Simulation summary

YCd$_3$ (Fm-3m) / PET-OMat-S (machine-learned potential) / V/N: 23 Å3/atom; vs experiment: volume = 25.45 Å³/atom (diffraction)
defect chalcopyrite zinc indium telluride, -1% equibiaxial strain in (001) / DFT-LDA / V/N: 31 Å3/atom
ordered Hf$_{0.5}$Zr$_{0.5}$O$_2$ (Pc), -3% equibiaxial strain in (001) / PET-MAD-S 1.6 (machine-learned potential) / V/N: 11 Å3/atom
MgHfTa$_2$ (Pmm2), P = 8 GPa / GGA-PBEsol / V/N: 18 Å3/atom
FePdCo$_2$ (I4/mmm), -2.4% equibiaxial strain in (001) / EAM (force field) / V/N: 12 Å3/atom
Cd$_6$TeS$_3$Se$_2$ (Cm), -0.5% equibiaxial strain in (001) / GGA-PBE / V/N: 29 Å3/atom
rock-salt germanium(II) selenide / GGA-PBEsol / V/N: 22 Å3/atom; vs experiment: GeSe (Pnma): volume = 22.57 Å³/atom (diffraction)
Si5C4Ge (R3m), at 4 GPa / PET-OMat-S (machine-learned potential) / V/N: 12 Å3/atom
KScO$_2$ (R-3m) / PET-OMat-S (machine-learned potential) / V/N: 14 Å3/atom
Pt$_2$NiCu$_9$ (P4/mmm), -3% equibiaxial strain in (110) / r²SCAN / V/N: 12 Å3/atom
NbW$_2$ (P-3m1) / revPBE / V/N: 17 Å3/atom
Ta6CN5 (P2/m), at 6 GPa / PET-OMAD-S (machine-learned potential) / V/N: 10 Å3/atom
GaAlAs2 (P3m1) / GGA-PBE / V/N: 24 Å3/atom
BaHfN$_2$ (R3m), +2.4% equibiaxial strain in (0001) / PW91 / V/N: 21 Å3/atom
Cu3In (P-3m1) / PET-MAD-S 1.6 (machine-learned potential) / V/N: 15 Å3/atom
hcp La (P63/mmc) / MACE-MPA-0 (machine-learned potential) / V/N: 37 Å3/atom; vs experiment: La (Fm-3m): volume = 37.13 Å³/atom (diffraction)
ordered W$_{0.5}$Mo$_{0.5}$ (R-3m) / PET-OMat-S (machine-learned potential) / V/N: 16 Å3/atom
Ag6SiCrO8 (R3) / PET-OMat-S (machine-learned potential) / V/N: 15 Å3/atom
MgCdW2O8 (P2), +2.4% uniaxial strain along [001] / PET-MAD-S 1.6+D3(BJ) (machine-learned potential) / V/N: 12 Å3/atom
h-tungstia (P6/mmm), under uniaxial strain of +0.5% in the [11-20] direction / MACE-MPA-0 (machine-learned potential) / V/N: 16 Å3/atom; vs experiment: unstrained WO3 (P6/mmm): volume = 14.99 Å³/atom (diffraction)
2H delafossite copper indium oxide / MACE-MPA-0 (machine-learned potential) / V/N: 14 Å3/atom; vs experiment: CuInO2 (R-3m): volume = 13.60 Å³/atom (diffraction)
InAlSb2 (P-4m2), at 2 GPa / DFT-LDA / V/N: 30 Å3/atom
AlP2N3 (P-6m2) / PBE+D3(BJ) / V/N: 12 Å3/atom
ordered Cd$_{0.5}$Zn$_{0.5}$WO$_4$ (P2), +3% equibiaxial strain in (010) / PET-OMat-S (machine-learned potential) / V/N: 13 Å3/atom